{"compound": "6R-PbI2", "space_group": "R-3m", "method": "r2SCAN+rVV10", "remark": "without LO-TO splitting", "highest zone-center phonon [cm-1]": 114, "lab value": "PbI2 (layered hexagonal, P-3m1): highest zone-centre phonon = 94.1 cm⁻¹ (film, 300 K, Raman)"}
{"compound": "Mn6AlBSb", "space_group": "P-6", "method": "PET-OMat-S (machine-learned potential)", "formation energy [eV/atom]": -0.07}